formula, space group, system, method, remark, result, experiment
MgSnZn2O4, "P-42m, no. 111", -0.8% strain applied along the [001] axis, PBE+D3, doubtful, m_e* 0.40 m₀, -
HfCrN2, "P4/mmm, no. 123", -, GGA-PBEsol, -, magnetic moment per atom 0.72 μ_B/atom, -
defect pyrochlore AgTaO3, -, -1.2% (110) biaxial strain, GGA-PBE, -, mean atomic volume 14.4 Å3/atom, unstrained AgTaO3 (R3c): volume = 12.10 Å³/atom (diffraction)
Ag6MgO4, P63mc, -, HSE, -, calculated band gap E_g 0.00 eV, -
CaHfRu4Ge4, "C2/m, no. 12", -, GGA-PBE, -, E_f -0.41 eV per atom, -
In4P2AsSb, P-4m2, -1.5% biaxial strain in the (001) plane, GFN1-xTB (tight binding), without LO-TO splitting, highest phonon wavenumber at q = 0 (without LO–TO splitting) 342 cm-1, -
M'-YTaO4, "P2/c, no. 13", -, r2SCAN+D3(BJ)-ATM, -, mean atomic volume 12.2 Å3/atom, volume = 12.22 Å³/atom (diffraction)
VNF, "Cmmm, no. 65", at the lattice parameters of NbNF, r²SCAN, -, magnetic moment per atom 0.33 μ_B/atom, -
LaVO3, Pnma, -0.5% biaxial strain in the (001) plane, SevenNet-0 (machine-learned potential), -, strain energy per atom 0.315 meV per atom; mean in-plane stress (negative in compression) -0.762 GPa, -
ordered Cs0.5K0.5Br, "P-3m1, no. 164", +1.5% (0001) biaxial strain, GW (G₀W₀@PBE), -, calculated smallest direct gap 6.663 eV, -
TiSSe, "P3m1, no. 156", -, LDA, -, E_f -1.29 eV per atom, -
ordered Cd0.5Zn0.5Te, "P3m1, no. 156", +1.5% (0001) biaxial strain, GGA-PBE, -, hole effective mass m_h* harmonically averaged over directions 0.163 m₀; strain energy per atom 2.961 meV per atom; mean in-plane stress (negative in compression) 1.052 GPa, -
LiGaAsCl, "I2_12_12_1, no. 24", -1% (010) biaxial strain, GGA-PBE, -, wavenumber of the lowest-lying optical phonon at the Brillouin zone centre (negative if imaginary) 67.79 cm-1, -
RuNiAl2, "Cmmm, no. 65", +3% strain applied along the [100] axis, GGA-PBE, -, electronic DOS in a window of about ±0.2 eV centered on the Fermi energy 0.252 states/eV per atom, -
L12 Ni3Si, -, -, GGA-PBEsol, -, mean atomic volume 10.4 Å3/atom, -
Ag4BN2Cl, "P4/mmm, no. 123", -, GGA-PBEsol, -, calculated band gap E_g 0.19 eV, -
ordered Hf0.5Zr0.5GeS4, "P2, no. 3", -, GGA-PBEsol, doubtful: it relaxed to a cell whose proportions differ from the given one's by over 8%, mean atomic volume 23.2 Å3/atom, -
Al4PAs3, Pmm2, -, GGA-PBEsol, -, calculated band gap E_g 1.19 eV, -
cubic Ba2BiTaO6, -, +1.5% strain applied along the [001] axis, HSE06@PBE, -, calculated smallest direct gap 3.829 eV, "Ba2BiTaO6 (R-3): band gap = 3.2 eV (film, 40 nm, optical absorption)"
VNiCu, "Imm2, no. 44", -3% strain applied along the [001] axis, LDA, -, mean atomic volume 10.8 Å3/atom, -
Mo2Si3C5, P3m1, -, GGA-PBE, -, electronic DOS in a window of about ±0.2 eV centered on the Fermi energy 0.337 states/eV per atom, -
ordered CdS0.625Se0.375, "Pm, no. 6", +1% strain applied along the [001] axis, LDA, -, "strain energy per atom 0.350 meV per atom; σ (uniaxial, tension positive) 0.510 GPa", -
ordered ZnS0.5Se0.5, "P-4m2, no. 115", +0.8% (110) biaxial strain, GGA-PBE, -, wavenumber of the lowest-lying optical phonon at the Brillouin zone centre (negative if imaginary) 78.44 cm-1, -
GaAl2Sb3, "P3m1, no. 156", -, MACE-MPA-0 (machine-learned potential), -, mean atomic volume 29.9 Å3/atom, -